| crystal | symmetry | case | method | remark | V/N [Å^3/atom] | experiment |
|---|---|---|---|---|---|---|
| HfTiO4 | I-4m2 | -2% biaxial strain in the (100) plane | DFT (PBE) | - | 12.7 | - |
| CsCl-type AuZn | - | - | DFT (r2SCAN) | - | 15.6 | volume 15.58 Å³/atom (diffraction) |
| α-Si3N4 | P31c | -0.75% biaxial strain in the (0001) plane | PET-OMAD-S (machine-learned potential) | - | 10.4 | unstrained Si3N4 (P31c): volume 10.49 Å³/atom (diffraction) |
| ordered Ga$_{0.5}$Al$_{1.5}$O$_{3}$ | R$\bar{3}$ | - | DFT (r2SCAN) | - | 9.3 | - |
| zinc blende Sn$_{0.5}$Ge$_{0.5}$ | - | - | PET-OMat-S (machine-learned potential) | - | 30.0 | - |
| AuMnC$_{2}$O$_{6}$ | R$\bar{3}$ | at 20 GPa | PW91 | doubtful: the cell isn't fully relaxed | 9.2 | - |
| zirconium(IV) sulfide (ZrS$_{2}$) | P2$_{1}$/c | - | DFT-LDA | - | 19.1 | - |
| ordered W$_{0.5}$Mo$_{0.5}$O$_{2}$ | Cm | at 3 GPa | PBE+D3(BJ) | - | 11.0 | - |
| ordered Sc$_{0.5}$Ga$_{0.25}$Al$_{0.25}$N | P3m1 | - | CHGNet 0.3.0 (machine-learned potential) | - | 12.8 | - |
| ordered Sn$_{0.5}$Si$_{0.5}$O$_{2}$ | Cmmm | - | MACE-MPA-0 (machine-learned potential) | - | 10.2 | - |
| Au3Cu3Sn2 | Pm | - | DFT (PBE) | - | 17.5 | - |
| ordered In$_{0.5}$Al$_{0.5}$P$_{0.5}$Sb$_{0.5}$ | R3m | +3% biaxial strain in the (0001) plane | DFT (PBE) | - | 29.1 | - |
| Ta$_{2}$Nb$_{2}$MoC$_{5}$ | R$\bar{3}$m | +3% biaxial strain in the (0001) plane | DFT (PBE) | - | 11.5 | - |
| LaScTa2O8 | P2 | - | rSCAN | - | 12.8 | - |
| MgZn$_{2}$O$_{3}$ | P3m1 | -1% biaxial strain in the (0001) plane | rigid-ion Morse (force field) | - | 11.7 | - |
| ordered W$_{0.75}$Mo$_{0.25}$S$_{0.5}$Se$_{1.5}$ | P3m1 | - | GFN1-xTB (tight binding) | - | 18.5 | - |